Simulation summary

monoclinic SFWO | r2SCAN | average volume per atom 12.4 Å³ per atom [expt.: volume 12.57 Å³/atom (diffraction)]
Ca2LaN (P4/nmm) | r²SCAN+rVV10 | average volume per atom 28.9 Å³ per atom
AlBCdO$_{4}$ (I$\bar{4}$) | r²SCAN+rVV10 | average volume per atom 11.2 Å³ per atom
Cu3Cd2O5 (Cmmm) | r2SCAN | average volume per atom 11.5 Å³ per atom
vanthoffite FeNa$_{6}$O$_{16}$S$_{4}$ | r²SCAN+rVV10 | average volume per atom 12.1 Å³ per atom
silicon monoselenide (Cmc2$_{1}$) | r²SCAN+rVV10 | average volume per atom 24.4 Å³ per atom
wurtz-kesterite copper zinc silicon selenide | HSE06 | average volume per atom 21.6 Å³ per atom
C$_{48}$Cr$_{47}$Zr (P$\bar{6}$2m) | r2SCAN | average volume per atom 8.3 Å³ per atom
scheelite zirconium orthogermanate | r²SCAN+rVV10 | average volume per atom 10.4 Å³ per atom [expt.: volume 10.41 Å³/atom (diffraction)]
Cd$_{2}$CuInS$_{4}$ (I$\bar{4}$2m) | r2SCAN | average volume per atom 23.2 Å³ per atom
Ge$_{6}$Mn$_{6}$U (Immm) | r2SCAN | average volume per atom 14.8 Å³ per atom
Sr24TaNb15O64 (R3m) | r2SCAN | average volume per atom 15.7 Å³ per atom
Bi$_{2}$O$_{4}$Zn (C2/m) | r²SCAN+rVV10 | average volume per atom 14.7 Å³ per atom
Pd$_{2}$Se$_{3}$Tl (P$\bar{3}$m1) | PBEsol | average volume per atom 21.9 Å³ per atom
BaZn$_{3}$ (Pmmn) | r²SCAN+rVV10 | average volume per atom 23.9 Å³ per atom
Mo$_{12}$Na$_{2}$O$_{48}$Zn$_{11}$ (P1) | r²SCAN+U | average volume per atom 14.4 Å³ per atom